{"compound": "NaAgNb2O6", "space_group": "R3, rhombohedral", "method": "SevenNet-l3i5 (machine-learned potential)", "remark": "without LO-TO splitting", "top optical phonon [cm⁻¹]": 869}
{"compound": "HfZr2CrN4", "space_group": "P4mm", "method": "DFT-PBE", "remark": "not the ground state", "energy of formation [eV per atom]": -1.4}
{"compound": "gallium nitride (GaN)", "method": "PBE+D3", "volume [Å³ per atom]": 12, "experiment": "volume = 11.52 Å³/atom (diffraction)"}
{"compound": "ordered Hf0.5Ti0.5O2", "space_group": "P21212, orthorhombic", "method": "PW91", "energy relative to the P4/nbm structure [meV/atom]": -9.420}
{"compound": "KBiF4", "space_group": "R-3m, rhombohedral", "method": "DFT (LDA)", "lowest optical phonon at the zone centre (negative if imaginary) [cm⁻¹]": 69.43}
{"compound": "germanium selenide (GeSe)", "system": "freestanding sheet, under an in-plane biaxial strain of -1%", "method": "DFT-HSE06", "theoretical smallest direct gap [eV]": 3.347}
{"compound": "In2Ga2AlP5", "space_group": "Cm", "system": "+1% biaxial strain in the (010) plane", "method": "DFT-PBEsol", "volume [Å³ per atom]": 22}
{"compound": "ordered Mo0.25W0.75Te2", "system": "freestanding sheet", "method": "DFT-PBEsol", "mean electron mass [electron masses]": 0.45}
{"compound": "strontium peroxide (SrO2)", "space_group": "I4/mmm, tetragonal", "method": "WC", "remark": "doubtful", "mean electron mass [electron masses]": 0.97}
{"compound": "In6Se5S", "system": "sheet, -1.2% biaxial strain in its plane", "method": "HSE06@PBE", "remark": "doubtful", "electron affinity [eV]": 3.9}
{"compound": "polar orthorhombic zirconia", "system": "+2% (100) biaxial strain, out-of-plane dimension fixed", "method": "PET-OMat-S (machine-learned potential)", "energy relative to the unstrained cell [meV/atom]": 13.61, "mean in-plane stress, positive in tension [GPa]": 8.947}
{"compound": "Mn3TeO6", "space_group": "R-3", "method": "MACE-MPA-0 (machine-learned potential)", "volume [Å³ per atom]": 13, "experiment": "volume = 12.11 Å³/atom (293 K, diffraction)"}
{"compound": "WMoSe3Te", "space_group": "P3m1", "system": "-0.75% uniaxial strain along [1-100]", "method": "PET-OMat-S+D3(BJ) (machine-learned potential)", "energy relative to the unstrained cell [meV/atom]": 0.588, "uniaxial stress, positive in tension [GPa]": -1.184}
{"compound": "SnSi3CGe3", "space_group": "Cm, monoclinic", "system": "under uniaxial strain of -1% in the [100] direction", "method": "PET-OMAD-S+D3(BJ) (machine-learned potential)", "energy relative to the unstrained cell [meV/atom]": 0.862, "uniaxial stress, positive in tension [GPa]": -1.430}
{"compound": "Bi2InSbSe6", "system": "freestanding sheet", "method": "r2SCAN+D3(BJ)", "remark": "doubtful: it includes the strain energy of another functional's geometry", "energy of formation [eV per atom]": -0.4}
{"compound": "ordered Hf0.5Ti0.5AsBr", "system": "freestanding sheet, under an in-plane biaxial strain of +2%", "method": "PBE+U", "remark": "doubtful", "ionization potential [eV]": 5.2}